Computed values

Q: What does r2SCAN+rVV10 give for Mg2HgTe3 (P3m1)?
A: The average volume per atom is 33.9 Å³ per atom.

Task: estimate the DFT-HSE06 result for Y3GaO6 (Cmc21).
Answer: smallest vertical energy difference, up to 5 eV, between the electron band and the next band near the conduction band edge in HSE06 0.94 eV

Q: What does DFT-r2SCAN give for an interstitial Be atom in YCo(CN)6 (P63/mmc)?
A: The relaxation volume Ω_rel of an interstitial beryllium atom is -5.2 Å^3 and the change in total magnetization of the cell upon insertion of one Be atom is 0.00 μ_B.

Q: What does r2SCAN+U give for perovskite-type CdVO3?
A: The largest local moment is 0.79 μ_B, the saturation magnetic polarisation Js is 0.00 T and the energy gain of the FM state over the most stable alternative spin configuration is -19 meV per magnetic atom.

Task: estimate the DFT-r2SCAN result for the (112) surface of NbPd6Zn (P4/mmm).
Answer: Ead (intact H2S, r2SCAN) -0.85 eV

Q: What does DFT-HSE06 give for K2Zn5As4 (Cmcm)?
A: The calculated band gap is 1.07 eV.

Q: What does DFT-r2SCAN give for Cu2MnTe2 (P-3m1)?
A: The heat of formation is -0.18 eV per atom.

Task: estimate the vdW-DF-cx result for Pd3Se4 (R-3m).
Answer: heat of formation -0.27 eV per atom

Q: What does DFT-r2SCAN give for Hf36PdSi17C18 (P-6m2) (no spin)?
A: The mass per unit volume is 10.74 g/cm^3, the cohesive energy Ec is 7.08 eV per atom and the DOS(EF) is 0.368 per eV per atom.

Q: What does optB86b-vdW give for Ta2Te (P4/nmm)?
A: The heat of formation is -0.21 eV per atom.

Q: What does DFT-r2SCAN give for the (10-11) surface of LaNi3Cu2 (P6/mmm) (treated as non-magnetic)?
A: The surface energy σ is 1.77 J/m².

Q: What does DFT-r2SCAN give for the (210) surface of Zr4Pd2N (Fd-3m)?
A: The surface energy σ is 2.08 J/m².

Q: What does DFT-r2SCAN give for CdSc2O4 (Fd-3m)?
A: The calculated band gap is 3.44 eV.

Task: estimate the r2SCAN, from the Fermi surface result for Mn2Co3Si (Cmmm).
Answer: average plasma frequency 2.92 eV

Q: What does DD-r2SCANH with spin-orbit coupling give for CuAu-I Ga0.5Al0.5As?
A: The offset of the lowest direct gap above the band gap computed with DD-r²SCANH is 0.09 eV.

Q: What does DFT-r2SCAN give for Cu24PtTi3Mo4Se32 (Cm)?
A: The calculated band gap is 0.00 eV.

Task: estimate the an estimate of Ce³⁺'s light (PBEsol ΔSCF and a learned potential's force constants, scaled to measurement) result for Y2MgS4 (Pnma).
Answer: predicted energy of the 5d–4f luminescence of Ce³⁺ 2.46 eV

Task: estimate the DFT-r2SCAN result for the (101) surface of ordered Cu2MgGeTe3.75S0.25 (Cm) (remark: may be polar).
Answer: surface energy σ 0.41 J/m²

Q: What does DFT-r2SCAN give for AgCdInS3 (Pna21)?
A: The B0 is 59 GPa.

Task: estimate the r2SCAN+rVV10 result for CaBi3O6 (R-3).
Answer: heat of formation -1.62 eV per atom

Q: What does DFT-r2SCAN give for the (10-12) surface of CaRu2O6 (P-31m)?
A: The surface energy σ is 0.95 J/m².

Q: What does DD-r2SCANH with spin-orbit coupling give for Cd5Al2Te8 (I-4m2)?
A: The offset of the lowest direct gap above the band gap computed with DD-r²SCANH is 0.00 eV.

Task: estimate the r2SCAN+rVV10 result for chalcopyrite CuInS2 (I-42d).
Answer: calculated Eg (direct) 0.36 eV and calculated SOC-corrected band gap 0.33 eV
As measured, it has a band gap of 1.5 eV (optical absorption and thermoreflectance) and a band gap of 1.55 eV (chalcopyrite, direct).

Q: What does DFT-r2SCAN give for Mg3In2O6 (Pmc21)?
A: The heat of formation is -2.35 eV per atom.

Task: estimate the a learned potential, on slabs that it relaxed and DFT didn't result for Sr3Ru2O7 (I4/mmm).
Answer: area-weighted surface energy of the Wulff shape (MLIP-relaxed slabs, no DFT relaxation) 1.15 J/m², fractional contribution of the dominant facet family to the Wulff surface area, using MLFF-relaxed rather than DFT-relaxed slabs 41 %, equilibrium crystal shape (ECS) flatness (slabs relaxed by ML potential, not DFT) 1.414, elongation of the equilibrium crystal shape from slabs relaxed with a machine-learned potential rather than DFT 1 and sphericity of the equilibrium crystal shape from slabs relaxed with a machine-learning potential rather than DFT 0.88

Task: estimate the DFT-r2SCAN result for CrNi6Zn (P4/mmm).
Answer: heat of formation -0.06 eV per atom

Q: What does DFT-HSE06 give for Li3Ba2NbN4 (C2/c)?
A: The calculated Eg (direct) is 3.59 eV.

Q: What does DFT-r2SCAN give for La2Ni2Rh (Immm)?
A: The calculated band gap is 0.00 eV.

Task: estimate the DFT-r2SCAN result for Ho2Au2In (P4/mbm).
Answer: average volume per atom 22.9 Å³ per atom

Task: estimate the r2SCAN+U result for the (100) surface of CuCrTeO6 (Pnn2).
Answer: surface energy σ 0.80 J/m²

Task: estimate the r2SCAN+rVV10 result for the (11-20) surface of ZnS (P63mc).
Answer: electron affinity Eea calculated with a semilocal XC functional 3.64 eV and ionisation energy I at the semilocal level 6.35 eV
Experiment gives ZnS (phase not stated) an ionisation energy of 7.5 eV (photothreshold). Experiment gives ZnS (zincblende, F-43m) an electron affinity of 3.9 eV.

Q: What does PBEsol+U+V give for MnFe3O5 (Cmcm) (element: Mn)?
A: The mean U_LR is 6.32 eV, the average metal–ligand intersite Hubbard V from linear response is 0.74 eV and the PBEsol+U+V d-orbital weight at the VBM is 27 %.